First-principles data

According to r2SCAN meta-GGA, RaAl4 in I4/mmm has a D_calc of 4.49 g/cm³, a decomposition energy ΔE_d (compound minus competing phases) of -81 meV per atom, a crystal binding energy relative to isolated atoms of 3.35 eV atom⁻¹ and a DOS at the Fermi level of 0.23 per eV per atom.
According to GGA-PBE, the (001) surface of Sr2Pt2Al in Immm has a surface energy γ of 0.54 J/m².
At the r2SCAN meta-GGA level, a (110) slab of cubic Ca2PdTl in Fm-3m shows a surface energy γ of 0.67 J/m².
According to r2SCAN meta-GGA, ScIr3B2 in P6/mmm has an atomic volume of 12.9 Å3/atom.
According to r²SCAN+rVV10, NaN3 in C2/m has a D_calc of 2.00 g/cm³, a decomposition energy ΔE_d (compound minus competing phases) of -17 meV per atom and a crystal binding energy relative to isolated atoms of 4.05 eV atom⁻¹. When NaN3 (hexagonal, R-3m) is measured, the density is 1.846 g/cm³ (293 K).
According to r²SCAN+rVV10, a (01-12) slab of rhombohedral YGaF6 in R-3 (against: GaAs) has an ionization potential (semilocal DFT) of 9.59 eV and a semilocal EA of 1.83 eV.
At the r²SCAN+rVV10 level, β-Li3N in P63/mmc shows an atomic volume of 8.4 Å3/atom. As measured, Li3N (P6/mmm) has a volume of 11.36 Å³/atom (diffraction).
According to r²SCAN+rVV10, tetragonal thallium oxychloride (TlOCl) in P4_2/nmc has an atomic volume of 20.8 Å3/atom.
At the r²SCAN+rVV10 level, monoclinic RbCoS2 in C2/c shows a D_calc of 3.45 g/cm³, a decomposition energy ΔE_d (compound minus competing phases) of 21 meV per atom and a crystal binding energy relative to isolated atoms of 3.82 eV atom⁻¹.
At the r2SCAN meta-GGA level, hexagonal YBe2 in P6/mmm shows a magnetization M of 0.00 μB/atom.
According to GGA-PBEsol, TiC on 2.5 nm HfO2 and 0.7 nm SiO2, oxygen plane with 3 vacant, contact plane with 4 vacant, second plane with 3 N and 1 O has an ideal work of separation of 10.9 J/m².
At the r2SCAN meta-GGA level, Sr2BiGaO6 in I4/m shows an atomic volume of 13.0 Å3/atom.
According to r2SCAN meta-GGA, tetragonal MgRh2Ir2Be2 in I4/mmm has a ΔE_f of -0.38 eV atom⁻¹.
According to r²SCAN+rVV10, tetragonal ZrGeAs in P4/nmm has a magnetization M of 0.00 μB/atom.
At the GGA-PBE level, the (110) surface of C15 ZrMo2 in Fd-3m shows a surface energy γ of 2.63 J/m².
According to r2SCAN meta-GGA, tetragonal CsPd5Pb3 in P4/mmm has a calculated energy band gap of 0.00 eV.
At the GGA-PBE level, a (11-20) slab of NiAs-type PtPb shows a WF of 4.25 eV.
According to r2SCAN meta-GGA, tetragonal BaPdAl in P4/nmm has a magnetization M of 0.00 μB/atom.
According to r2SCAN meta-GGA, a (121) slab of tetragonal Ta9O21(AsO4) in I-4 (remark: may be polar) has a surface energy γ of 1.48 J/m².
At the GGA-PBEsol level, ⅓ CCH + ⅓ CN + ⅓ H on the C face of 3C-SiC(111) at +2.6% strain shows an E_graft of 0.220 eV per site.
At the r²SCAN level, InAs with 47% GaAs, doped with 10^19.3 cm⁻³ Zn, grown at 500 °C with anion share 0.2 (remark: in holes, at the solubility limit) shows a log₁₀(doping limit/cm⁻³) of 19.55.
At the r2SCAN meta-GGA level, β-MoGe2 in I4/mmm shows a D_calc of 8.87 g/cm³, a decomposition energy ΔE_d (compound minus competing phases) of 47 meV per atom, a crystal binding energy relative to isolated atoms of 4.55 eV atom⁻¹ and a DOS at the Fermi level of 0.11 per eV per atom. In experiments on it, the density is 8.91 g/cm³ (β, MoSi2 type, calculated from X-ray cell).
At the r2SCAN meta-GGA level, hexagonal Hg4OF6 in P6_3mc shows a D_calc of 9.81 g/cm³, a decomposition energy ΔE_d (compound minus competing phases) of -1 meV per atom and a crystal binding energy relative to isolated atoms of 2.31 eV atom⁻¹.
At the GGA-PBEsol level, hexagonal LaMg3P3 in P6_3/mmc shows a calculated energy band gap of 0.83 eV.